{"formula": "Ca2ZnN2", "sg": "I4/mmm", "xc": "DFT-PBE", "calculated smallest direct gap [eV]": 1.070, "measured": "smallest direct gap 1.9 eV (crystalline Ca2ZnN2, powder)"}
{"formula": "In3GaSe2S2", "sg": "P3m1, no. 156", "case": "(0001) biaxial strain, ε = +1.5%", "xc": "r2SCAN+D3(BJ)", "calculated smallest direct gap [eV]": 0.634}
{"formula": "ordered ZnS0.5Se0.5", "sg": "P3m1, no. 156", "case": "+1.5% axial strain in the [11-20] direction", "xc": "DFT-PBE", "calculated smallest direct gap [eV]": 1.352}
{"formula": "LuNbO4 (lutetium niobate)", "sg": "I41/amd, no. 141", "xc": "DFT-PBEsol", "calculated smallest direct gap [eV]": 4.027}
{"formula": "W2MoO9", "sg": "P-3m1, no. 164", "case": "(0001) biaxial strain, ε = +1%", "xc": "HSE06@PBE", "calculated smallest direct gap [eV]": 2.099}
{"formula": "Si2As2O", "sg": "Cmc21, no. 36", "case": "(100) biaxial strain, ε = -0.75%", "xc": "DFT-PBEsol", "calculated smallest direct gap [eV]": 1.166}
{"formula": "CdBi2Sb2Te7", "sg": "P3m1, no. 156", "xc": "HSE06@PBE", "calculated smallest direct gap [eV]": 0.444}
{"formula": "Ga2Al4NAs5", "sg": "P3m1, no. 156", "xc": "hybrid DFT (HSE06)", "calculated smallest direct gap [eV]": 0.427}